Calculated properties

According to LC-ωPBE, CuSO4·5H2O in P-1 (on the r2SCAN+rVV10 structure) has a computed band gap Eg of 9.97 eV.

At the DFT (LDA) level, caesium silver bismuth bromide double perovskite shows a unit-cell parameter a of 10.997 Å. In experiments on it, a = 11.27 Å (cubic double perovskite, single crystal, single-crystal X-ray diffraction).

At the DFT-PBEsol level, Be3Al2Si6O18 (beryllium aluminium silicate) in P6/mcc shows a formation energy of -2.90 eV per atom. In experiments on it, the formation enthalpy is -3.2188 eV/atom (beryl, 298 K).

According to vdW-DF3-opt2, kyawthuite (bismuth antimonate) has a unit-cell parameter a of 12.058 Å, a unit cell dimension b of 4.965 Å, a c of 5.506 Å and a β angle of 106.24 deg. When it is measured, b = 4.889 Å (powder XRD, on the paper's own axes).

According to LAK, KYbSiS4 in P21 has a unit-cell parameter a of 6.437 Å, a unit cell dimension b of 6.663 Å, a c of 8.466 Å and a β angle of 107.23 deg. Measurements on KYbSiS4 (P21) find a = 6.316, b = 6.557, c = 8.571 Å (single crystal, 298 K, single-crystal X-ray diffraction, on the paper's own axes).

At the PBE+D3 level, MoI2 in Cmce shows an average volume per atom of 34.0 Å³/atom. When it is measured, the volume is 34.64 Å³/atom (diffraction).

According to vdW-DF3-opt2, MnSiO3 (manganese(II) metasilicate) in P2_1/c has an incompressibility of 84 GPa. Measurements on it find a bulk modulus of 102 GPa (clinopyroxene P21/c).

At the rev-vdW-DF2 level, rock-salt potassium bromide in Fm-3m shows a unit-cell parameter a of 6.570 Å. Experimentally, KBr (Fm-3m) has a = 6.6 Å (NaCl type, 298 K).

According to QSGW with the vertex, AuTeI in P2_1/c (on the r2SCAN+rVV10 structure) has a computed band gap Eg of 1.56 eV. As measured, it has an optical gap of 0.9 eV (approximate value, spectral reflectance).

According to r²SCAN+D3, tetragonal tungsten silicide in I4/mmm has an elastic constant C33 of 608 GPa, an elastic constant C44 of 229 GPa and an elastic constant C66 of 228 GPa. In the lab, it shows a C33 of 552.3 GPa, a C44 of 211.6 GPa and a C66 of 217.5 GPa.

At the r²SCAN+D3 level, alpha-molybdic anhydride (remark: D3 may have made this false; without LO-TO splitting) shows a highest Γ-point phonon frequency of 1061 1/cm. Measurements on it find a highest zone-centre phonon of 1000 cm⁻¹ (298 K, b_u Mo-O1 stretch, infrared spectroscopy).

According to vdW-DF2, CsVO3 (cesium vanadium trioxide) in Pbcm has a unit-cell parameter a of 5.618 Å, a unit cell dimension b of 12.423 Å and a c of 5.887 Å. Experiment gives it a = 5.393, b = 12.249, c = 5.786 Å (diffraction, on the paper's own axes).

At the HSE06+D3 level, Ba3Zr2S7 in P42/mnm shows a formation energy of -2.19 eV per atom.

According to G0W0@r²SCAN, plus r²SCAN's shift by spin-orbit coupling, LaPO4 in P21/c (on the r2SCAN structure) has a computed band gap Eg of 9.05 eV. Experimentally, it has an optical gap of 8.0 eV (host exciton creation energy near 10 K).

At the r²SCAN+U with independent particles and HSE06's gap, at long wavelengths level, hübnerite (manganese tungsten oxide) (on the r2SCAN+U structure) shows an index of refraction (n) of 2.25 and a n_max − n_min of 0.172. Experimentally, it has a refractive index of 2.22 (huebnerite, at 589 nm) and a size of the birefringence of 0.13 (hübnerite, single crystal, at 589 nm).

According to B3LYP, FeSiO3 (iron(II) metasilicate) in Pbca (remark: in its own antiferromagnetic order) has a magnetic moment per atom of 0.00 μB per atom.

At the revTPSS level, anatase TiO2 in I41/amd shows a formation energy of -3.07 eV per atom. Experiment gives TiO2 (I41/amd) a formation enthalpy of -941.4 kJ/mol (anatase, 298 K).

According to r²SCAN+U, T′-phase neodymium copper oxide has a formation energy of -2.90 eV per atom.

At the optB88-vdW level, SrGa2S4 (strontium gallium sulfide) in Fddd shows a formation energy of -1.27 eV per atom.

According to r²SCAN0, Na2CdGe2S6 in Cc (on the r2SCAN structure) has a computed band gap Eg of 4.39 eV.

According to DFT-PBEsol, CsYHgSe3 in Cmcm has a computed band gap Eg of 1.38 eV. Measurements on CsYHgSe3 (Cmcm) find a band gap of 2.54 eV (orthorhombic, single crystal, (001) face, measured on (001) crystal face).

According to optB86b-vdW, C15 ZrCo2 in Fd-3m has a spin magnetic moment μS on the zirconium atom of 0.00 μB and a spin magnetic moment μS on the cobalt atom of 0.00 μB.

According to RPBE, GdCd4O(BO3)3 in Cm has an average volume per atom of 13.0 Å³/atom. In the lab, GdCd4O(BO3)3 (Cm) shows a volume of 12.04 Å³/atom (293 K, diffraction).

According to r²SCAN+D3, Heusler Mn2VAl in Fm-3m has a unit-cell parameter a of 6.014 Å. When it is measured, a = 5.897 Å (L2_1 Heusler, polycrystal, 298 K, annealed, X-ray diffraction).

According to DFT-r2SCAN, V5Ge3 in I4/mcm has an average volume per atom of 14.0 Å³/atom. As measured, V5Ge3 (P63/mcm) has a volume of 14.23 Å³/atom (diffraction).

According to r²SCAN+D4, Eu3Fe5O12 in Ia-3d has a unit-cell parameter a of 12.449 Å. As measured, it has a = 12.52 Å (garnet, 298 K).

According to RPA, 3C-carborundum (on the r2SCAN structure) has an incompressibility of 224 GPa. Experimentally, it has a bulk modulus of 225 GPa (cubic).

According to DFT-PBE, Dy3Ga5O12 in Ia-3d has an average volume per atom of 11.9 Å³/atom. Experimentally, it has a volume of 11.65 Å³/atom (300 K, diffraction).

According to vdW-DF-cx, hexagonal magnesium diboride (remark: without LO-TO splitting) has a highest Γ-point phonon frequency of 679 1/cm.

According to DFT-PBE, AlCl3 (aluminium trichloride) in C2/m has a unit-cell parameter a of 6.029 Å, a unit cell dimension b of 10.442 Å, a c of 7.066 Å and a β angle of 105.35 deg. Experimentally, it has a = 5.914, b = 10.234, c = 6.148 Å (diffraction structure refinement, on the paper's own axes).

According to rVV10, A15 trivanadium silicide has a spin magnetic moment μS on the vanadium atom of 0.00 μB.

According to rVV10, CeS (cerium monosulfide) in Fm-3m has a formation energy of -2.12 eV per atom. When it is measured, the formation enthalpy is -459.4 kJ/mol (298 K).